Relaxed structures from a DFT study of interstitial Au in CdTe (F-43m)

They can include metastable forms and reference structures, such as a clean host or a free molecule. Learned potentials proposed many of the starting structures, and made any amorphous part.

A periodic cell (AuCd64Te64, charge +1), relaxed in r2SCAN+rVV10:
129
Lattice="-13.0339 0 13.0339 0 13.0339 13.0339 -13.0339 13.0339 0" pbc="T T T"
Cd -9.794 9.787 0.042
Cd -6.37 6.382 0.051
Cd -0.001 3.216 3.216
Cd -9.769 6.516 3.264
Cd -3.246 6.499 3.25
Cd -13.038 9.775 3.267
Cd -6.52 9.767 3.264
Cd -9.78 13.031 3.268
Te -4.883 4.88 4.878
Te -8.143 8.139 4.888
Te -11.405 11.397 4.889
Te -14.658 14.649 4.875
Cd -6.37 0.058 6.361
Cd -0.057 6.367 6.372
Cd -3.254 3.245 6.495
Cd -9.768 3.265 6.515
Cd -13.022 6.512 6.51
Cd -6.51 6.509 6.507
Cd -16.265 9.758 6.526
Cd -9.774 9.77 6.515
Cd -3.269 9.767 6.51
Cd -13.033 13.025 6.512
Cd -6.515 13.021 6.512
Cd -9.769 16.259 6.52
Te -8.14 4.888 8.137
Te -11.402 8.139 8.141
Te -4.891 8.141 8.136
Te -14.659 11.402 8.149
Te -8.146 11.399 8.14
Te -17.911 14.662 8.146
Te -11.41 14.652 8.146
Te -14.67 17.906 8.145
Cd -9.791 0.041 9.791
Cd -13.033 3.269 9.774
Cd -6.519 3.264 9.765
Cd -16.26 6.522 9.765
Cd -9.771 6.516 9.769
Cd -3.271 6.515 9.763
Cd -19.434 9.81 9.818
Cd -13.024 9.77 9.769
Cd -6.518 9.772 9.768
Cd -0.055 9.79 9.777
Cd -16.279 13.03 9.774
Cd -9.775 13.023 9.77
Cd -3.276 13.038 9.772
Cd -13.042 16.27 9.768
Cd -6.533 16.268 9.758
Cd -9.832 19.441 9.803
Te -11.401 4.889 11.399
Te -14.655 8.148 11.405
Te -8.144 8.143 11.396
Te -11.407 11.403 11.4
Te -4.894 11.403 11.396
Te -21.176 14.677 11.408
Te -14.67 14.663 11.41
Te -8.154 14.659 11.402
Te -17.918 17.913 11.393
Te -11.461 17.912 11.441
Te -14.685 21.174 11.4
Te -17.909 11.445 11.455
Cd -9.778 3.268 13.032
Cd -13.028 6.513 13.027
Cd -6.516 6.512 13.015
Cd -16.27 9.773 13.037
Cd -9.774 9.773 13.018
Cd -3.275 9.777 13.027
Cd -13.031 13.033 13.028
Cd -6.517 13.033 13.022
Cd -16.299 16.295 13.036
Cd -9.777 16.287 13.026
Cd -19.575 13.066 13.068
Cd -13.074 19.577 13.063
Te -8.15 11.406 14.649
Te -24.426 14.635 14.635
Te -4.88 14.653 14.65
Te -17.921 21.168 14.649
Te -14.644 24.42 14.635
Te -14.656 4.878 14.651
Te -17.905 8.15 14.666
Te -11.406 8.15 14.653
Te -21.179 11.406 14.675
Te -14.664 11.414 14.665
Te -17.925 14.678 14.677
Te -11.412 14.673 14.658
Te -21.172 17.919 14.653
Te -14.683 17.924 14.675
Te -8.148 17.915 14.658
Te -11.412 21.172 14.677
Cd -9.768 6.524 16.258
Cd -13.033 9.776 16.273
Cd -6.527 9.762 16.253
Cd -16.297 13.04 16.294
Cd -9.771 13.044 16.262
Cd -3.224 13.027 16.25
Cd -19.555 16.306 16.305
Cd -13.041 16.299 16.291
Cd -6.5 16.288 16.275
Cd -16.312 19.551 16.305
Te -14.661 8.149 17.907
Te -17.919 11.397 17.912
Te -11.45 11.462 17.898
Te -21.173 14.653 17.917
Te -14.681 14.683 17.919
Te -8.147 14.669 17.904
Te -24.394 17.863 17.86
Te -17.952 17.947 17.943
Te -11.397 17.914 17.914
Te -21.187 21.185 17.907
Te -14.659 21.167 17.917
Te -17.866 24.383 17.862
Cd -9.802 9.838 19.421
Cd -16.311 16.312 19.548
Cd -13.068 13.073 19.569
Cd -19.58 19.576 19.572
Te -24.542 21.161 21.126
Te -21.138 24.538 21.15
Te -14.685 11.414 21.167
Te -17.925 14.661 21.166
Te -11.406 14.677 21.174
Te -21.195 17.917 21.179
Te -14.656 17.919 21.168
Te -17.915 21.178 21.187
Au -22.131 22.119 22.112
Te -14.643 14.64 24.419
Te -17.87 17.866 24.387
Te -24.416 24.403 24.404
Te -21.153 21.144 24.532
Cd -26.047 26.04 26.037
Cd -16.257 16.255 26.061

A periodic cell (AuCd64Te64, charge -1), relaxed in r2SCAN+rVV10:
129
Lattice="-13.0339 0 13.0339 0 13.0339 13.0339 -13.0339 13.0339 0" pbc="T T T"
Cd -6.497 6.496 0.043
Cd -9.784 9.779 0.04
Cd -3.236 0.016 3.243
Cd -6.506 3.263 3.245
Cd -6.516 9.771 3.253
Te -4.881 4.89 4.882
Te -8.148 8.141 4.884
Te -11.402 11.405 4.882
Te -14.642 14.677 4.873
Cd -6.474 0.08 6.473
Cd -3.242 3.263 6.506
Cd -6.513 6.516 6.513
Cd -0.033 6.502 6.499
Cd -16.211 9.818 6.473
Cd -9.776 9.775 6.514
Cd -13.024 13.046 6.51
Cd -6.519 13.033 6.519
Cd -9.785 16.251 6.509
Te -8.144 4.886 8.142
Te -11.404 8.143 8.144
Te -4.883 8.143 8.146
Te -14.638 11.437 8.155
Te -8.152 11.402 8.152
Te -17.889 14.688 8.151
Te -11.421 14.654 8.16
Te -14.668 17.909 8.152
Cd -9.774 0.041 9.774
Cd -16.233 6.498 9.79
Cd -9.773 6.515 9.774
Cd -13.035 9.777 9.772
Cd -6.513 9.776 9.776
Cd -0.037 9.779 9.784
Cd -16.33 12.998 9.789
Cd -9.78 13.035 9.78
Cd -6.502 16.245 9.792
Cd -19.548 16.289 9.773
Cd -13.073 16.258 9.785
Cd -16.29 19.544 9.778
Cd -9.851 19.463 9.862
Te -11.402 4.885 11.404
Te -8.143 8.145 11.405
Te -14.646 8.157 11.421
Te -17.981 11.352 11.37
Te -11.411 11.406 11.407
Te -4.882 11.407 11.404
Te -14.699 14.635 11.421
Te -21.168 14.672 11.416
Te -8.159 14.654 11.422
Te -17.922 17.917 11.407
Te -14.674 21.169 11.418
Te -11.483 17.868 11.476
Cd -16.283 3.274 13.016
Cd -13.028 6.521 13.033
Cd -16.31 9.79 13.014
Cd -9.773 9.78 13.032
Cd -19.54 13.019 13.023
Cd -13.046 13.027 13.04
Cd -6.507 13.048 13.026
Cd -22.801 16.291 13.034
Cd -16.309 16.283 13.049
Cd -19.547 19.552 13.038
Cd -16.282 22.813 13.034
Cd -9.789 16.263 13.066
Cd -13.087 19.546 13.085
Te -11.415 8.159 14.649
Te -8.157 11.439 14.637
Te -17.889 21.167 14.646
Te -14.646 24.45 14.649
Te -14.653 4.886 14.661
Te -17.906 8.149 14.671
Te -21.176 11.413 14.674
Te -14.675 11.399 14.667
Te -11.428 14.641 14.69
Te -24.437 14.662 14.655
Te -17.94 14.662 14.68
Te -4.87 14.674 14.65
Te -21.166 17.905 14.652
Te -14.712 17.911 14.707
Te -8.155 17.903 14.671
Te -11.419 21.167 14.674
Cd -9.776 6.513 16.24
Cd -6.471 9.826 16.21
Cd -16.282 6.519 16.285
Cd -13.025 9.789 16.299
Cd -22.806 13.039 16.287
Cd -16.298 13.035 16.295
Cd -9.791 13.01 16.317
Cd -26.037 16.313 16.291
Cd -19.533 16.32 16.33
Cd -13.053 16.286 16.305
Cd -9.779 19.543 16.29
Cd -13.033 22.812 16.284
Cd -16.363 19.515 16.36
Te -21.165 21.219 17.733
Te -14.668 8.15 17.908
Te -17.925 11.399 17.925
Te -21.175 14.65 17.913
Te -14.687 14.666 17.935
Te -8.154 14.686 17.888
Te -24.416 17.934 17.922
Te -11.41 17.915 17.92
Te -14.646 21.163 17.888
Te -17.897 24.461 17.902
Te -11.387 11.37 17.96
Te -18.036 17.99 18.029
Cd -16.286 9.773 19.549
Cd -13.032 13.029 19.54
Cd -16.336 16.325 19.53
Cd -9.774 16.289 19.546
Cd -13.039 19.55 19.549
Cd -22.726 22.779 19.57
Cd -19.687 19.722 19.694
Te -21.151 24.616 21.148
Te -14.672 11.413 21.175
Te -17.91 14.648 21.175
Te -11.416 14.671 21.168
Te -21.214 17.778 21.225
Te -14.65 17.897 21.166
Te -24.568 21.153 21.197
Te -17.723 21.204 21.17
Au -21.37 21.162 21.329
Cd -19.595 22.739 22.708
Cd -16.285 13.038 22.807
Cd -13.031 16.289 22.805
Te -14.654 14.661 24.44
Te -17.92 17.925 24.431
Te -24.417 24.425 24.419
Te -21.198 21.143 24.58
Cd -26.037 26.056 26.041

A periodic cell (AuCd64Te64, net moment 1 μB), relaxed in r2SCAN+rVV10:
129
Lattice="-13.0339 0 13.0339 0 13.0339 13.0339 -13.0339 13.0339 0" pbc="T T T"
Cd -0.006 0.005 0.014
Cd -3.27 3.26 0.018
Cd -6.514 6.516 0.003
Cd -9.778 9.777 0.006
Cd -6.54 3.264 3.294
Cd -9.779 6.529 3.268
Cd -3.306 6.5 3.287
Cd -13.04 9.784 3.27
Cd -6.528 9.78 3.267
Cd -16.298 13.043 3.277
Cd -9.784 13.039 3.27
Cd -13.05 16.291 3.281
Te -4.93 4.894 4.938
Te -8.154 8.156 4.901
Te -11.416 11.415 4.902
Te -14.684 14.675 4.916
Cd -3.281 3.268 6.546
Cd -13.037 6.523 6.525
Cd -16.297 9.78 6.529
Cd -9.787 9.787 6.529
Cd -13.045 13.044 6.529
Cd -6.524 13.04 6.522
Cd -9.786 16.296 6.532
Cd -9.803 3.314 6.585
Cd -6.548 6.541 6.566
Cd -3.35 9.805 6.611
Cd -19.556 13.045 6.55
Cd -13.052 19.532 6.574
Te -11.396 8.136 8.15
Te -8.14 11.403 8.149
Te -8.184 4.945 8.22
Te -4.976 8.177 8.238
Te -14.688 11.424 8.154
Te -17.949 14.687 8.184
Te -11.434 14.691 8.157
Te -14.707 17.928 8.196
Cd -13.059 9.756 9.732
Cd -9.755 13.069 9.73
Cd -13.04 3.259 9.789
Cd -6.544 3.291 9.809
Cd -3.302 6.542 9.811
Cd -19.55 9.766 9.783
Cd -22.816 13.035 9.789
Cd -16.312 13.049 9.792
Cd -3.26 13.04 9.786
Cd -13.06 16.302 9.807
Cd -9.77 19.552 9.779
Cd -13.037 22.814 9.787
Cd -9.754 6.614 9.885
Cd -6.641 9.763 9.904
Te -11.44 11.445 11.293
Te -11.401 4.882 11.404
Te -14.655 8.117 11.385
Te -17.937 11.406 11.407
Te -4.885 11.402 11.403
Te -21.193 14.666 11.42
Te -14.727 14.709 11.437
Te -8.125 14.665 11.389
Te -11.412 17.939 11.404
Te -17.991 17.98 11.447
Te -14.67 21.191 11.416
Te -8.344 8.322 11.608
Cd -13.067 6.459 13.026
Cd -6.619 6.618 13.022
Cd -16.327 9.716 12.98
Cd -3.263 9.789 13.049
Cd -19.563 13.034 13.04
Cd -13.05 13.071 12.954
Cd -6.468 13.067 13.019
Cd -9.717 16.346 12.985
Cd -13.038 19.564 13.041
Cd -9.789 3.261 13.052
Cd -16.356 16.352 13.066
Cd -10.083 10.062 13.345
Te -11.367 14.759 14.636
Te -14.696 4.881 14.699
Te -11.471 8.028 14.73
Te -17.935 8.142 14.677
Te -21.19 11.409 14.673
Te -14.747 11.355 14.657
Te -8.027 11.44 14.704
Te -24.452 14.669 14.683
Te -17.942 14.665 14.672
Te -4.894 14.686 14.698
Te -21.177 17.919 14.664
Te -14.667 17.935 14.669
Te -8.137 17.938 14.681
Te -17.917 21.173 14.661
Te -11.41 21.189 14.674
Te -14.672 24.449 14.681
Au -11.83 11.737 15.099
Cd -16.311 13.035 16.29
Cd -9.681 13.071 16.316
Cd -19.563 16.296 16.303
Cd -13.026 16.315 16.289
Cd -22.8 19.498 16.327
Cd -16.293 19.558 16.301
Cd -19.498 22.791 16.324
Cd -13.131 9.614 16.398
Te -17.935 11.411 17.928
Te -14.638 14.644 17.893
Te -21.192 14.669 17.934
Te -17.909 17.907 17.922
Te -11.407 17.933 17.931
Te -21.153 21.15 17.915
Te -14.669 21.187 17.933
Te -14.775 8.106 18.043
Te -11.39 11.356 18.011
Te -8.166 14.705 17.997
Te -24.467 17.917 17.959
Te -17.922 24.458 17.955
Cd -16.266 16.268 19.527
Cd -13.037 13.034 19.562
Cd -19.532 19.528 19.558
Cd -22.744 22.749 19.589
Te -14.666 11.411 21.195
Te -17.907 14.663 21.169
Te -11.415 14.661 21.196
Te -21.178 17.919 21.186
Te -14.661 17.906 21.171
Te -24.441 21.177 21.198
Te -17.923 21.174 21.185
Te -21.178 24.438 21.204
Cd -19.531 16.294 22.794
Cd -16.296 19.528 22.794
Te -17.922 17.918 24.443
Te -21.182 21.179 24.448
Te -14.672 14.669 24.457
Te -24.444 24.442 24.452

A periodic cell (AuCd27Te27, charge +1), relaxed in r2SCAN+rVV10 with forces of up to 0.11 eV/Å left:
55
Lattice="9.7754 0 -9.7754 0 9.7754 -9.7754 9.7754 9.7754 0" pbc="T T T"
Te 14.653 14.696 -17.959
Te 11.367 11.444 -17.946
Te 17.958 17.986 -17.894
Cd 9.827 6.589 -16.276
Te 14.642 11.615 -14.905
Te 8.123 11.414 -14.682
Te 11.369 14.669 -14.7
Te 14.65 17.924 -14.682
Te 11.451 8.214 -14.618
Te 17.983 14.735 -14.622
Cd 13.014 13.073 -13.086
Cd 9.712 9.795 -13.032
Au 13.94 9.893 -13.021
Cd 16.25 16.32 -13.032
Te 8.163 14.648 -11.458
Te 11.356 4.869 -11.362
Te 8.114 8.144 -11.411
Te 4.875 11.403 -11.425
Te 11.423 11.384 -11.447
Te 17.95 11.478 -11.357
Te 14.625 14.662 -11.438
Te 11.397 17.924 -11.431
Te 14.561 8.007 -11.282
Cd 9.713 6.525 -9.768
Cd 6.485 9.785 -9.796
Cd 9.816 13.065 -9.818
Cd 16.216 13.069 -9.772
Cd 13.015 16.303 -9.8
Cd 12.969 9.764 -9.712
Cd 6.709 16.236 -9.683
Te 8.084 4.89 -8.152
Te 4.852 8.159 -8.177
Te 8.185 11.392 -8.219
Te 14.623 11.402 -8.163
Te 11.39 14.686 -8.156
Te 11.352 8.113 -8.132
Cd 6.783 13.267 -6.709
Cd 3.237 9.823 -6.59
Cd 9.728 3.287 -6.537
Cd 6.431 6.518 -6.545
Cd 13.018 6.538 -6.509
Cd 9.79 9.811 -6.534
Cd 16.253 9.813 -6.519
Cd 13.006 13.051 -6.539
Te 8.168 8.098 -4.974
Te 4.849 4.878 -4.895
Te 11.406 11.4 -4.9
Cd 0.039 3.262 -3.272
Cd 6.488 3.262 -3.281
Cd 9.791 6.539 -3.284
Cd 6.841 9.82 -3.305
Cd 13.032 9.78 -3.272
Cd 3.192 6.436 -3.25
Cd 0.034 0.018 -0.031
Cd 3.264 3.248 -0.019

A periodic cell (AuCd27Te27, charge +1), relaxed in r2SCAN+rVV10 with forces of up to 0.19 eV/Å left:
55
Lattice="9.7754 0 -9.7754 0 9.7754 -9.7754 9.7754 9.7754 0" pbc="T T T"
Cd 9.749 9.816 -19.468
Te 14.653 14.64 -17.915
Te 17.895 17.922 -17.895
Te 11.246 11.503 -17.74
Cd 16.263 13.009 -16.284
Cd 19.502 16.285 -16.279
Cd 12.98 9.773 -16.223
Te 14.641 11.379 -14.651
Te 17.889 14.624 -14.67
Te 14.648 17.881 -14.696
Te 11.342 8.124 -14.65
Te 8.072 11.414 -14.628
Te 11.414 14.716 -14.591
Cd 16.252 16.255 -13.056
Cd 12.976 6.543 -12.997
Cd 9.73 9.782 -13.029
Cd 16.259 9.791 -12.984
Cd 12.995 12.987 -13.017
Cd 19.5 13.011 -13.036
Te 4.908 11.442 -11.532
Te 11.347 4.86 -11.418
Te 8.103 8.104 -11.443
Te 14.62 8.141 -11.39
Te 11.35 11.379 -11.396
Te 17.91 11.386 -11.37
Te 14.637 14.617 -11.422
Te 8.165 14.725 -11.343
Te 11.44 17.978 -11.341
Cd 9.748 6.531 -9.795
Cd 6.512 9.773 -9.844
Cd 12.987 9.774 -9.766
Cd 9.734 13 -9.756
Cd 16.242 13 -9.77
Cd 12.991 16.186 -9.781
Cd 12.97 3.339 -9.745
Cd 16.247 6.56 -9.746
Au 3.365 10.28 -9.55
Te 8.051 4.931 -8.181
Te 4.828 8.118 -8.173
Te 11.361 8.124 -8.154
Te 8.08 11.366 -8.161
Te 14.61 11.389 -8.139
Te 11.339 14.635 -8.13
Cd 13.006 6.517 -6.552
Cd 6.513 6.547 -6.452
Cd 9.738 9.773 -6.542
Cd 16.251 9.793 -6.521
Cd 12.98 13.016 -6.52
Cd 9.548 3.529 -6.303
Te 4.793 4.924 -4.913
Te 8.122 8.175 -4.856
Te 11.349 11.387 -4.9
Cd 13.028 9.769 -3.352
Cd 6.598 3.504 -3.339
Cd 9.771 6.599 -3.213

A periodic cell (AuCd27Te27, charge -1), relaxed in r2SCAN+rVV10:
55
Lattice="9.7754 0 -9.7754 0 9.7754 -9.7754 9.7754 9.7754 0" pbc="T T T"
Te 14.694 14.655 -18.083
Te 11.41 11.404 -17.919
Te 17.93 17.923 -17.929
Cd 16.27 13.069 -16.27
Cd 13.089 16.231 -16.251
Te 11.403 8.151 -14.651
Te 14.662 11.27 -14.653
Te 8.151 11.393 -14.656
Te 18.073 14.655 -14.692
Te 14.656 18.065 -14.676
Au 14.65 14.625 -14.649
Te 11.255 14.653 -14.636
Cd 16.233 16.241 -13.092
Cd 13.031 6.526 -13.028
Cd 9.76 9.77 -13.012
Cd 13.04 13.059 -13.028
Te 11.398 4.895 -11.397
Te 8.107 8.096 -11.445
Te 14.65 8.15 -11.402
Te 4.9 11.39 -11.403
Te 11.398 11.39 -11.402
Te 17.923 11.404 -11.409
Te 8.151 14.644 -11.406
Te 11.401 17.921 -11.403
Te 14.634 14.654 -11.246
Cd 9.781 0.018 -9.777
Cd 9.774 6.557 -9.78
Cd 6.549 9.774 -9.789
Cd 13.011 9.77 -9.76
Cd 9.772 13.023 -9.768
Cd 6.53 3.253 -9.744
Cd 3.238 6.548 -9.723
Te 8.156 4.896 -8.157
Te 14.653 11.395 -8.156
Te 11.434 8.099 -8.117
Te 4.903 8.156 -8.15
Te 8.136 11.399 -8.137
Te 11.403 14.645 -8.149
Cd 6.531 0.044 -6.534
Cd 3.263 3.261 -6.516
Cd 9.746 3.255 -6.524
Cd 0.049 6.543 -6.537
Cd 6.524 6.527 -6.523
Cd 3.253 9.757 -6.522
Cd 9.791 9.775 -6.544
Te 4.888 4.887 -4.888
Te 8.151 8.152 -4.903
Te 11.4 11.395 -4.901
Cd 0.035 3.258 -3.254
Cd 6.518 3.26 -3.259
Cd 3.246 0.042 -3.249
Cd 9.731 6.545 -3.24
Cd 6.533 9.75 -3.246
Cd 3.254 3.251 -0.033
Cd 6.546 6.547 -0.05

A periodic cell (AuCd27Te27, charge +1), relaxed in HSE06:
55
Lattice="9.7754 0 -9.7754 0 9.7754 -9.7754 9.7754 9.7754 0" pbc="T T T"
Te 11.43 11.337 -17.978
Te 17.96 17.848 -17.975
Te 14.642 14.655 -17.943
Cd 16.25 13.057 -16.276
Te 11.399 8.118 -14.662
Te 8.14 11.374 -14.667
Te 14.632 11.384 -14.671
Te 11.297 14.636 -14.731
Te 17.916 14.643 -14.659
Te 14.695 17.991 -14.695
Au 13.697 15.589 -13.736
Cd 16.262 9.765 -13.05
Cd 6.634 6.55 -12.998
Cd 9.775 9.746 -13.047
Cd 12.967 12.911 -13.009
Te 17.955 11.342 -11.45
Te 11.397 4.87 -11.417
Te 14.649 8.127 -11.42
Te 8.153 8.173 -11.356
Te 4.889 11.396 -11.414
Te 11.337 11.382 -11.375
Te 8.128 14.638 -11.423
Te 11.424 17.865 -11.45
Te 14.684 14.617 -11.327
Cd 9.789 6.5 -9.79
Cd 13.034 9.772 -9.813
Cd 9.805 19.493 -9.825
Cd 6.646 3.137 -9.738
Cd 3.234 6.519 -9.739
Cd 6.488 9.801 -9.745
Cd 9.732 13.057 -9.746
Te 11.347 8.195 -8.181
Te 14.653 11.384 -8.168
Te 8.143 4.883 -8.149
Te 4.882 8.125 -8.145
Te 8.107 11.421 -8.128
Te 11.4 14.635 -8.138
Cd 6.648 0.039 -6.672
Cd 9.722 3.115 -6.652
Cd 13.001 6.585 -6.662
Cd 3.266 3.256 -6.517
Cd 0.01 6.493 -6.501
Cd 6.494 6.511 -6.509
Cd 3.249 9.744 -6.515
Cd 9.734 9.809 -6.505
Te 4.882 4.866 -4.895
Te 8.118 8.142 -4.907
Te 11.406 11.395 -4.905
Cd 6.503 3.256 -3.273
Cd 3.257 6.502 -3.264
Cd 9.715 6.529 -3.267
Cd 9.79 13.028 -3.274
Cd 3.239 0.031 -3.248
Cd 3.256 3.258 -0.028
Cd 6.497 6.498 -0.033

A periodic cell (AuCd27Te27, net moment 1 μB), relaxed in HSE06:
55
Lattice="9.7754 0 -9.7754 0 9.7754 -9.7754 9.7754 9.7754 0" pbc="T T T"
Te 17.965 17.882 -17.97
Te 11.417 11.414 -17.939
Te 14.659 14.665 -17.939
Cd 6.599 9.72 -16.305
Cd 13.046 16.276 -16.278
Te 14.646 11.442 -14.794
Te 11.433 8.111 -14.72
Te 8.168 11.392 -14.687
Te 17.961 14.646 -14.716
Te 11.348 14.708 -14.654
Te 14.683 17.917 -14.692
Cd 6.593 6.553 -13.108
Cd 9.784 9.722 -13.108
Cd 13.037 13.081 -13.147
Cd 16.014 10.056 -12.766
Te 14.718 14.729 -11.461
Te 11.405 4.89 -11.41
Te 8.172 8.14 -11.421
Te 14.601 8.052 -11.358
Te 11.363 11.348 -11.431
Te 4.901 11.401 -11.427
Te 18.046 11.434 -11.4
Te 8.162 14.646 -11.438
Te 11.433 17.911 -11.439
Au 14.248 11.727 -10.991
Cd 6.636 3.301 -9.782
Cd 3.292 6.53 -9.813
Cd 9.764 6.503 -9.777
Cd 0.062 9.76 -9.789
Cd 6.528 9.784 -9.799
Cd 9.787 13.031 -9.813
Cd 6.542 16.257 -9.796
Cd 12.936 9.607 -9.671
Te 4.916 8.13 -8.175
Te 8.172 11.39 -8.182
Te 11.451 14.63 -8.211
Te 8.138 4.926 -8.09
Te 14.688 11.347 -8.106
Te 11.3 8.094 -8.038
Cd 3.271 9.758 -6.58
Cd 6.559 13.05 -6.591
Cd 9.824 16.258 -6.578
Cd 9.797 3.268 -6.53
Cd 13.055 13.031 -6.546
Cd 6.55 6.612 -6.439
Cd 9.67 9.78 -6.419
Te 4.9 4.873 -4.92
Te 11.43 11.391 -4.924
Te 7.99 8.298 -4.735
Cd 3.279 0.011 -3.282
Cd 0.063 3.275 -3.31
Cd 6.525 3.26 -3.285
Cd 3.259 6.484 -3.296
Cd 9.698 6.618 -3.287
Cd 3.273 3.266 -0.027

A periodic cell (AuCd27Te27, charge -1), relaxed in HSE06:
55
Lattice="9.7754 0 -9.7754 0 9.7754 -9.7754 9.7754 9.7754 0" pbc="T T T"
Te 14.685 14.71 -18.083
Te 11.42 11.417 -17.926
Te 17.943 17.949 -17.938
Cd 13.033 9.782 -16.284
Cd 13.112 16.279 -16.266
Cd 16.153 13.226 -16.148
Te 18.09 14.695 -14.685
Te 14.682 18.085 -14.687
Te 11.4 8.175 -14.641
Te 14.618 11.307 -14.602
Te 8.158 11.417 -14.65
Te 11.296 14.635 -14.619
Au 14.456 14.653 -14.494
Cd 16.239 16.235 -13.127
Cd 13.029 6.54 -13.025
Cd 9.711 9.743 -13.005
Cd 16.298 9.771 -13.02
Cd 12.93 12.944 -12.911
Te 11.394 4.912 -11.392
Te 8.061 8.099 -11.416
Te 14.643 8.172 -11.396
Te 4.895 11.408 -11.394
Te 17.934 11.412 -11.412
Te 8.153 14.657 -11.403
Te 11.418 17.923 -11.414
Te 11.299 11.337 -11.306
Te 14.619 14.622 -11.275
Cd 6.535 3.258 -9.75
Cd 9.762 6.567 -9.778
Cd 3.254 6.537 -9.74
Cd 6.544 9.811 -9.749
Cd 13.008 9.752 -9.716
Cd 9.698 13.031 -9.69
Te 14.649 11.413 -8.152
Te 8.151 4.899 -8.148
Te 11.389 8.118 -8.085
Te 4.886 8.163 -8.141
Te 11.404 14.658 -8.148
Te 8.04 11.467 -8.046
Cd 6.549 0.073 -6.542
Cd 3.26 3.278 -6.507
Cd 9.767 3.268 -6.525
Cd 6.521 6.543 -6.519
Cd 0.062 6.572 -6.544
Cd 9.743 9.823 -6.535
Te 4.887 4.903 -4.883
Te 8.144 8.158 -4.885
Te 11.401 11.407 -4.895
Cd 3.262 0.05 -3.256
Cd 0.036 3.273 -3.255
Cd 6.513 3.274 -3.253
Cd 9.748 6.537 -3.25
Cd 6.556 6.572 -0.059
Cd 0.03 0.025 -0.018
Cd 3.262 3.28 -0.025

A periodic cell (AuCd27Te27, charge +1), relaxed in DD-RSH-CAM:
55
Lattice="9.7754 0 -9.7754 0 9.7754 -9.7754 9.7754 9.7754 0" pbc="T T T"
Te 11.43 11.337 -17.979
Te 17.96 17.848 -17.975
Te 14.64 14.657 -17.94
Cd 16.25 13.056 -16.277
Te 11.4 8.118 -14.661
Te 8.139 11.374 -14.667
Te 14.631 11.387 -14.67
Te 11.3 14.631 -14.738
Te 17.914 14.645 -14.658
Te 14.701 17.991 -14.701
Au 13.687 15.6 -13.726
Cd 16.262 9.764 -13.051
Cd 6.638 6.555 -12.993
Cd 9.774 9.746 -13.048
Cd 12.962 12.908 -13.004
Te 17.955 11.342 -11.45
Te 11.428 17.862 -11.454
Te 11.397 4.871 -11.417
Te 14.65 8.127 -11.42
Te 8.157 8.179 -11.35
Te 4.889 11.396 -11.415
Te 11.331 11.378 -11.37
Te 8.129 14.638 -11.424
Te 14.69 14.611 -11.329
Cd 9.788 6.499 -9.789
Cd 13.034 9.773 -9.813
Cd 9.806 19.491 -9.827
Cd 6.644 3.138 -9.739
Cd 3.237 6.514 -9.741
Cd 6.487 9.802 -9.744
Cd 9.732 13.057 -9.745
Te 11.342 8.201 -8.185
Te 14.653 11.385 -8.167
Te 8.143 4.884 -8.148
Te 4.882 8.125 -8.146
Te 8.107 11.422 -8.128
Te 11.401 14.635 -8.138
Cd 6.646 0.037 -6.67
Cd 9.722 3.115 -6.651
Cd 12.995 6.59 -6.666
Cd 3.267 3.256 -6.517
Cd 0.01 6.493 -6.501
Cd 6.494 6.509 -6.509
Cd 3.249 9.743 -6.515
Cd 9.733 9.81 -6.504
Te 4.882 4.867 -4.895
Te 8.118 8.142 -4.908
Te 11.407 11.395 -4.905
Cd 3.243 0.03 -3.252
Cd 6.503 3.255 -3.274
Cd 3.257 6.501 -3.264
Cd 9.717 6.525 -3.271
Cd 9.79 13.027 -3.274
Cd 3.256 3.257 -0.028
Cd 6.497 6.497 -0.033

A periodic cell (AuCd27Te27, net moment 1 μB), relaxed in DD-RSH-CAM:
55
Lattice="9.7754 0 -9.7754 0 9.7754 -9.7754 9.7754 9.7754 0" pbc="T T T"
Te 17.964 17.883 -17.971
Te 11.418 11.415 -17.938
Te 14.658 14.665 -17.939
Cd 6.598 9.721 -16.305
Cd 13.046 16.275 -16.277
Te 14.646 11.444 -14.795
Te 11.433 8.111 -14.72
Te 8.168 11.393 -14.687
Te 17.961 14.646 -14.715
Te 11.341 14.715 -14.655
Te 14.683 17.918 -14.692
Cd 13.031 13.084 -13.152
Cd 6.592 6.552 -13.107
Cd 9.784 9.723 -13.107
Cd 16.02 10.05 -12.772
Te 14.718 14.725 -11.462
Te 11.405 4.891 -11.409
Te 8.172 8.141 -11.421
Te 14.599 8.054 -11.356
Te 11.367 11.346 -11.432
Te 4.901 11.401 -11.427
Te 18.047 11.436 -11.4
Te 8.164 14.647 -11.44
Te 11.434 17.91 -11.44
Au 14.258 11.719 -11
Cd 6.64 3.304 -9.777
Cd 3.293 6.529 -9.814
Cd 9.763 6.502 -9.777
Cd 0.063 9.759 -9.789
Cd 6.528 9.783 -9.799
Cd 9.788 13.029 -9.815
Cd 6.542 16.256 -9.796
Cd 12.931 9.605 -9.666
Te 4.918 8.129 -8.175
Te 8.173 11.389 -8.183
Te 11.452 14.629 -8.212
Te 8.14 4.932 -8.083
Te 14.689 11.346 -8.11
Te 11.292 8.091 -8.03
Cd 3.271 9.757 -6.581
Cd 6.559 13.05 -6.593
Cd 9.825 16.257 -6.579
Cd 9.797 3.267 -6.529
Cd 13.057 13.029 -6.547
Cd 6.55 6.615 -6.436
Cd 9.667 9.78 -6.415
Te 4.902 4.873 -4.921
Te 11.43 11.391 -4.926
Te 7.984 8.305 -4.729
Cd 3.279 0.011 -3.282
Cd 0.064 3.275 -3.311
Cd 6.525 3.26 -3.286
Cd 3.259 6.484 -3.297
Cd 9.694 6.622 -3.287
Cd 3.273 3.265 -0.027
